Simulation summary

| Formula | Symmetry | Case | Functional | Result | measured |
|---|---|---|---|---|---|
| HfPdCuSn | F-43m | - | HSE12s | bulk modulus 144 GPa | - |
| Ca₂HfZrSbP₃ | Pm | (001) biaxial strain, ε = -0.5% | PBEsol | minimum optical phonon frequency ω_min at the Γ point (imaginary modes negative) 82.74 cm⁻¹ | - |
| MgPd2In | Fm-3m | on the lattice of TiPd2In | r2SCAN-L | mean density of states in a window of roughly ±0.2 eV centred on E_F 0.377 states/eV per atom; average v_F 9.659 10⁵ m/s | - |
| SnPbGeSi | I212121 | - | r²SCAN | formation energy 0.18 eV per atom | - |
| zirconium dioxide | P4₂/nmc | uniaxial [100] strain of +3% | PET-MAD-S 1.6+D3(BJ) (machine-learned potential) | E(ε) − E(0) 7.915 meV atom⁻¹; uniaxial stress (tension positive) 7.365 GPa | - |
| magnesium metagermanate | R32 | - | LDA | atomic volume 9.4 A^3/atom | MgGeO3 (C2/c): volume 10.88 Å³/atom (293 K, diffraction) |
| stannite copper cadmium germanium selenide | I-42m | uniaxial [100] strain of +0.8% | PBEsol | E(ε) − E(0) 0.182 meV atom⁻¹; uniaxial stress (tension positive) 0.329 GPa | - |
| TiNi₂ | Fd-3m | uniaxial [001] strain of +0.8% | PET-OMAD-S (machine-learned potential) | atomic volume 12.1 A^3/atom | - |